DFT results

Compound & Space group & System & experiment & Functional & Remark & Result \\
\hline
MgYPdCu & F-43m & - & - & PBEsol & - & elastic stiffness c44 22.06 GPa; Poisson's ratio (Voigt–Reuss–Hill average) 0.379; polycrystalline longitudinal sound velocity 4.263 km/s; v$_t$ (polycrystal) 1.883 km/s; Θ$_D$ (elastic) 240.7 K \\
Si6GeCSn4 & C2 & +2.4% biaxial strain in the (001) plane, other dimensions held & - & PBEsol & - & lowest optical phonon frequency at Γ (imaginary shown as negative) 65.08 cm-1 \\
ordered Rb$_{0.5}$Cs$_{0.5}$Ag$_2$P & I-4m2 & - & - & r²SCAN & - & hole effective mass m$_h$* harmonically averaged over directions 0.402 mₑ; highest zone-center phonon frequency of the computed cell 407.4 cm-1 \\
Ag2Cu4AsPS8 & Pm & - & - & r²SCAN & - & electron effective mass m* 0.24 mₑ \\
HgCdC4N4S4 & I-4 & - & band gap 3.27 eV & SCAN0 & - & calculated minimum direct band gap 4.624 eV \\
PtPd & P-6m2 & - & - & PBEsol & - & formation enthalpy 0.01 eV atom⁻¹ \\
ZrTi2Pd3Zn6 & Imm2 & - & - & HISS & - & density of states within about 0.4 eV of the Fermi energy 0.362 states/eV per atom \\
ordered PbHf$_{0.5}$Zr$_{0.5}$O$_3$ & Imm2 & - & - & PBEsol & - & electron effective mass m* 0.38 mₑ \\
hcp Ga & P63/mmc & - & Ga (face-centred orthorhombic, Cmce): density 5.91 g/cm³ (293 K) & PBEsol & - & crystallographic density D$_x$ 6.471 g cm⁻³; ⟨d$_{NN}$⟩ 2.875 Å; unit-cell parameter a 2.875 Å; unit cell dimension c 5.000 Å; mean Ga-site bond distance (CN = 12) 2.938 Å \\
BaInAs (barium indium arsenide) & P3m1 & - & - & LDA & - & mean atomic volume 30.6 A^3/atom \\
MgZnGeS$_4$ & I-4 & - & - & PBEsol & - & lowest optical phonon frequency at Γ (imaginary shown as negative) 101.0 cm-1; orientationally averaged electronic relative permittivity ε$_r$,∞ 5.812; n$_{avg}$ (long-wavelength limit, mean over directions) 2.411; refractive index difference n$_e$ − n$_o$ 0.093 \\
H$_6$O$_2$ICl & R3m & -2% equibiaxial strain in (0001) & - & optB88-vdW & doubtful: it relaxed to a cell whose proportions differ from the given one's by over 8% & lowest optical phonon frequency at Γ (imaginary shown as negative) 86.14 cm-1 \\
ordered Ca$_2$Si$_{0.5}$Ge$_{0.5}$ & R-3m & - & - & r²SCAN & - & crystallographic density D$_x$ 2.347 g cm⁻³; ⟨d$_{NN}$⟩ 3.105 Å; unit-cell parameter a 5.074 Å; unit cell dimension c 24.85 Å; mean Ca-site bond distance (CN = 4) 3.107 Å \\
SnSTe & I212121 & - & - & PBEsol & - & mean atomic volume 32.8 A^3/atom \\
CdHgZnTe$_3$ (cadmium mercury zinc telluride) & Imm2 & - & - & Stillinger-Weber (force field) & - & isotropic shear modulus μ (Hill approximation) 17.77 GPa; Young's modulus (Voigt–Reuss–Hill average) 47.21 GPa; Poisson's ratio (Voigt–Reuss–Hill average) 0.328; polycrystalline longitudinal sound velocity 3.244 km/s; v$_t$ (polycrystal) 1.641 km/s; Θ$_D$ (elastic) 172.7 K \\
BeHgS$_2$ (beryllium mercury sulfide) & P-4m2 & - & - & CAM-B3LYP & - & calculated band gap 4.78 eV \\
MoIr5Al4 & P4/mmm & - & - & HSE06 & - & formation enthalpy -0.98 eV atom⁻¹ \\
ordered Sr$_{0.5}$Ca$_{0.5}$HfO$_3$ & Imm2 & - & - & HSE03+SOC & - & calculated minimum direct band gap 5.454 eV; isotropic shear modulus μ (Hill approximation) 93.32 GPa; Young's modulus (Voigt–Reuss–Hill average) 236.3 GPa; Poisson's ratio (Voigt–Reuss–Hill average) 0.266; polycrystalline longitudinal sound velocity 6.353 km/s; v$_t$ (polycrystal) 3.586 km/s \\
MgCd3S3Se & Pm & - & - & HSE06 & - & calculated band gap 2.28 eV \\
HfSiC$_2$ & P3m1 & - & - & PET-OMAD-S+D3(BJ) (machine-learned potential) & - & K$_0$ 177 GPa \\
ordered In$_{0.75}$Ga$_{0.25}$P$_{0.5}$As$_{0.5}$ & Amm2 & - & - & r²SCAN & - & mean atomic volume 25.7 A^3/atom \\
NaNCO & R3m & - & volume 13.93 Å³/atom (diffraction) & vdW-DF2 & - & mean atomic volume 14.2 A^3/atom \\
Ca-Cu compound Ca$_2$Cu & I4/mmm & - & - & PBEsol & - & intrinsic resistivity at 300 K 13.9 μΩ-cm \\
YSbO$_3$ & R3m & - & - & LDA & - & mean atomic volume 16.8 A^3/atom \\
V-Ni-Pt compound VNiPt$_2$ & P4/mmm & - & - & r²SCAN & - & lowest optical phonon frequency at Γ (imaginary shown as negative) 98.73 cm-1 \\
ordered Ta$_3$Te$_{1.5}$S$_{0.5}$ & Amm2 & - & - & HSE06+D3(BJ) & doubtful & density of states within about 0.2 eV of the Fermi energy 0.481 states/eV per atom \\
La-Ga compound La$_3$Ga & I4/mmm & - & - & PBEsol & - & mean atomic volume 28.0 A^3/atom \\
Pd-Mg-Cu compound Pd$_3$MgCu$_2$ & P-3m1 & fixed Pd$_3$AgCu$_2$ cell & - & r²SCAN & - & phonon-limited basal-plane resistivity at 300 K 3.517 μΩ-cm; phonon contribution to the c-axis resistivity at 300 K 4.362 μΩ-cm; electron-phonon interaction constant lambda 0.142; mean free path of electrons at 300 K 26.33 nm \\
SrTl2Sb2 & R-3m & - & - & PBEsol & - & mean atomic volume 34.9 A^3/atom \\
Sc$_3$N$_2$ (scandium nitride) & R-3m & - & - & r²SCAN & - & mean atomic volume 14.3 A^3/atom \\
ScZrSi$_2$Bi$_2$ & P4mm & - & - & optB86b-vdW & - & mean atomic volume 21.7 A^3/atom \\
Co6Zn3Si2Ge & Cmmm & -1% biaxial strain in the (001) plane & - & HSE12 & - & mean atomic volume 10.8 A^3/atom \\